Calculated properties

Compound; Space group; Case; Theory; Result; expt.
LuSiTi; P4/nmm; -; PBE; "a 3.980 Å; cell parameter along the c axis 7.400 Å; crystal density 7.110 g/cc; average nearest-neighbor distance ⟨dNN⟩ 2.769 Å"; a = 3.974 Å (powder X-ray diffraction)
Ag5CoF8; R-3m; -; PBE+U; "a 6.843 Å; cell parameter along the c axis 17.34 Å"; -
PbS4Sc2; Pnma; -; PBEsol; "a 11.58 Å; cell length b 3.728 Å; cell parameter along the c axis 13.59 Å; crystal density 4.814 g/cc; average nearest-neighbor distance ⟨dNN⟩ 2.612 Å; d_min(S–first shell) 2.524 Å"; "a = 11.659, b = 3.753, c = 13.693 Å (diffraction, on the paper's own axes); PbS4Sc2 (orthorhombic): density = 4.711 g/cm³ (X-ray density)"
InGaO3; R32; +2% biaxial strain in the (0001) plane; PBEsol; "a 5.389 Å; cell parameter along the c axis 13.66 Å; crystal density 6.741 g/cc; average nearest-neighbor distance ⟨dNN⟩ 2.049 Å; d_min(In–first shell) 2.112 Å; longest In bond length in the first coordination shell 2.298 Å"; -
GeO12Si2Sn3; P2; under 10 GPa pressure; PBE; "a 5.769 Å; cell length b 4.876 Å; crystal density 5.219 g/cc; average nearest-neighbor distance ⟨dNN⟩ 1.746 Å; d_min(Ge–first shell) 1.769 Å; longest Ge bond length in the first coordination shell 1.786 Å"; -
MoReS3Se; P3m1; -; PBE+D3(BJ); "a 3.137 Å; cell parameter along the c axis 12.34 Å; crystal density 7.219 g/cc; average nearest-neighbor distance ⟨dNN⟩ 2.417 Å; d_min(Re–first shell) 2.361 Å; longest Re bond length in the first coordination shell 2.583 Å"; -
B2Ni13Y3; P6/mmm; under biaxial strain of +1.5% in the (0001) plane; PBEsol; "a 4.948 Å; cell parameter along the c axis 10.67 Å; crystal density 7.717 g/cc; average nearest-neighbor distance ⟨dNN⟩ 2.306 Å; d_min(B–first shell) 2.018 Å; longest B bond length in the first coordination shell 2.018 Å"; unstrained B2Ni13Y3 (P6/mmm): a = 4.952, c = 10.906 Å (1.8 K, neutron powder diffraction)
GdYBr6; -; sheet; PBE; "a 7.306 Å; average nearest-neighbor distance ⟨dNN⟩ 2.819 Å; thickness t measured between outermost atomic centres 3.244 Å; d_min(Br–first shell) 2.815 Å; longest Br bond length in the first coordination shell 2.847 Å"; -
Cd5Se2Te3; Cm; -; PBE; "a 15.13 Å; cell length b 4.568 Å; cell parameter along the c axis 11.17 Å; crystal density 5.460 g/cc; average nearest-neighbor distance ⟨dNN⟩ 2.742 Å; conventional-cell β 119.7 °"; -
BaCoInO4; P212121; -; PBE+U; "a 5.869 Å; cell length b 6.493 Å; cell parameter along the c axis 12.90 Å"; -
CSW; C2/m; -; r2SCAN; "a 8.329 Å; cell length b 3.094 Å; cell parameter along the c axis 6.537 Å; crystal density 10.62 g/cc; average nearest-neighbor distance ⟨dNN⟩ 2.070 Å; conventional-cell β 122.2 °"; -
CsLiZnF4; P4/mmm; -; r2SCAN; "a 4.037 Å; cell parameter along the c axis 6.934 Å; crystal density 4.132 g/cc; average nearest-neighbor distance ⟨dNN⟩ 2.162 Å; d_min(F–first shell) 1.950 Å; longest F bond length in the first coordination shell 2.018 Å"; -
O4TiV; Pnc2; under biaxial strain of -2.4% in the (100) plane; PBEsol; "a 4.959 Å; cell length b 4.370 Å; cell parameter along the c axis 5.308 Å; crystal density 4.700 g/cc; average nearest-neighbor distance ⟨dNN⟩ 1.853 Å; d_min(V–first shell) 1.848 Å"; -
Al4As2PSb; Pm; ε_[001] = +1.5%, uniaxial; PBEsol; "a 7.047 Å; cell length b 4.045 Å; cell parameter along the c axis 7.150 Å; crystal density 3.561 g/cc; average nearest-neighbor distance ⟨dNN⟩ 2.455 Å; d_min(As–first shell) 2.453 Å"; -
MoSiC2; P63mc; -; PBEsol; "a 3.090 Å; cell parameter along the c axis 11.11 Å; crystal density 5.353 g/cc; average nearest-neighbor distance ⟨dNN⟩ 1.924 Å"; -
Ag2La; Imma; under biaxial strain of +3% in the (010) plane; PBEsol; "a 4.936 Å; cell length b 6.866 Å; cell parameter along the c axis 8.375 Å; crystal density 8.300 g/cc; average nearest-neighbor distance ⟨dNN⟩ 2.956 Å; d_min(La–first shell) 3.213 Å"; -
Nb4P5Ta; P-6m2; under biaxial strain of +1% in the (0001) plane; PBEsol; "a 3.320 Å; cell parameter along the c axis 16.48 Å; crystal density 7.464 g/cc; average nearest-neighbor distance ⟨dNN⟩ 2.527 Å; d_min(Nb–first shell) 2.526 Å; longest Nb bond length in the first coordination shell 2.529 Å"; -
TiMoSe4; Pmma; at 2 GPa; PBE+D3(BJ); "a 12.19 Å; cell length b 3.304 Å; cell parameter along the c axis 5.808 Å; crystal density 6.529 g/cc; average nearest-neighbor distance ⟨dNN⟩ 2.519 Å; d_min(Ti–first shell) 2.519 Å"; -
CsMn2P2; I4/mmm; -; PBEsol; "a 3.757 Å; cell parameter along the c axis 14.48 Å; crystal density 4.950 g/cc; average nearest-neighbor distance ⟨dNN⟩ 2.514 Å; d_min(Mn–first shell) 2.251 Å; longest Mn bond length in the first coordination shell 2.251 Å"; a = 4.098, c = 14.215 Å (diffraction)
ThCr2Si2-type BaPd2As2; I4/mmm; +2.4% biaxial strain in the (001) plane; PBEsol; "a 4.561 Å; cell parameter along the c axis 10.18 Å; crystal density 7.846 g/cc; average nearest-neighbor distance ⟨dNN⟩ 2.745 Å; d_min(As–first shell) 2.578 Å; perpendicular strain ε⊥ along the (001) normal -2.679 %"; unstrained BaPd2As2 (high-temperature form, ThCr2Si2 type, I4/mmm): a = 4.486, c = 10.315 Å
O2Pd; I41/amd; ε_[001] = -1.5%, uniaxial; PBE; "a 3.989 Å; cell parameter along the c axis 9.623 Å; crystal density 6.004 g/cc; average nearest-neighbor distance ⟨dNN⟩ 1.977 Å; d_min(O–first shell) 1.977 Å; longest O bond length in the first coordination shell 2.040 Å"; unstrained O2Pd (rutile, P42/mnm): density = 7.44 g/cm³ (powder, pycnometric)
WSnTe4; P3m1; at 1.5 GPa; rev-vdW-DF2; "a 3.689 Å; cell parameter along the c axis 13.90 Å; crystal density 8.241 g/cc; average nearest-neighbor distance ⟨dNN⟩ 2.880 Å; d_min(Sn–first shell) 2.994 Å; longest Sn bond length in the first coordination shell 3.002 Å"; -
O5V2; P-1; under biaxial strain of +3% in the (100) plane; PBE+D3(BJ); "a 4.121 Å; cell length b 6.777 Å; cell parameter along the c axis 6.893 Å; crystal density 3.244 g/cc; average nearest-neighbor distance ⟨dNN⟩ 1.694 Å; d_min(O–first shell) 1.601 Å"; unstrained O5V2 (shcherbinaite, Pmmn): density = 3.36 g/cm³ (synthetic)
FeMn5Sn2; Amm2; ε_[010] = -2%, uniaxial; PBEsol; "a 4.234 Å; cell length b 5.261 Å; cell parameter along the c axis 9.363 Å; crystal density 9.042 g/cc; average nearest-neighbor distance ⟨dNN⟩ 2.465 Å; d_min(Sn–first shell) 2.637 Å"; -